First-principles data

compound & space group & functional & atomic volume [Å^3/atom] & experimental value \\
\hline
W$_3$Pd$_3$SiGe$_2$ & P$\bar{6}$, #174 & PET-OMat-S (machine-learned potential) & 15.2 & - \\
Be$_6$Te$_5$Se & Cm, #8 & PET-OMat-S (machine-learned potential) & 21.8 & - \\
PtAg & P4/mmm, #123 & PBEsol & 15.7 & - \\
AlInGaAs3 & Cc & MACE-MPA-0 (machine-learned potential) & 25.4 & - \\
YAlGe & Cmcm & PET-OMat-S (machine-learned potential) & 20.5 & volume 20.31 Å³/atom (diffraction) \\
Ga2AlSbAs2 & I-4m2 & SevenNet-l3i5 (machine-learned potential) & 25.6 & - \\
GaBAl$_6$N$_8$ & F$\bar{4}$3m, #216 & PBEsol & 10.0 & - \\
AgAsO$_3$ & R$\bar{3}$c, #167 & MACE-MPA-0 (machine-learned potential) & 15.9 & AgAsO3 (Pca21): volume 13.57 Å³/atom (diffraction) \\